Formula  Space group  System  Functional  Remark  Result  observed
AgCd2GaO4  I-42m  -  MACE-MPA-0 (machine-learned potential)  -  bulk modulus 87 GPa  -
trigonal CdHgBe₄S₆  P3m1, trigonal  -  DFT (PBEsol)  -  calculated band gap 0.6 eV  -
tetragonal CaPdGa₂Pb  I4mm, tetragonal  -  SOGGA11  doubtful: it relaxed to a cell whose proportions differ from the given one's by over 8%  energy of formation -0.5 eV per atom  -
monoclinic MgV₂S₅O  Cm, monoclinic  -  SCAN  doubtful: it includes the strain energy of another functional's geometry  energy of mixing from MgV2O6 and MgV2S6 in the C2/m structure 37.53 meV/atom  -
BC8 elemental silicon  -  at 4 GPa  r²SCAN0  -  volume 17 Å³ per atom  Si (Ia-3) at ambient pressure: volume = 18.26 Å³/atom (diffraction)
orthorhombic AgTlTe  Pnma, orthorhombic  -  HSE06 hybrid DFT  -  calculated smallest direct gap 1.236 eV  -
tetragonal Ta₂PdSb₃  P4̄m2, tetragonal  on the lattice of Zr2PdSb3  HSE06 hybrid DFT  without LO-TO splitting  top optical phonon 160 cm⁻¹  -
orthorhombic GaB₃N₂P₂  Imm2, orthorhombic  -  rev-vdW-DF2  -  hole mass (harmonic mean over directions) 1.370 m_e  -
WSi5C6  C222  -  r²SCAN+SOC  -  density of states within about 0.4 eV of the Fermi level 0.375 states/eV per atom  -
rhombohedral CdPbF₆  R3̄, rhombohedral  -  DD-RSH-CAM  -  calculated band gap 7.6 eV  -
tetragonal MgNb₂Ni₃  P4/mmm, tetragonal  +0.8% biaxial strain in the (001) plane  DFT (PBEsol)  -  lowest optical phonon at the zone centre (negative if imaginary) 96.22 cm⁻¹  -
tetragonal InAlSe₂  I4/mcm, tetragonal  -  DFT-LDA  -  volume 24 Å³ per atom  -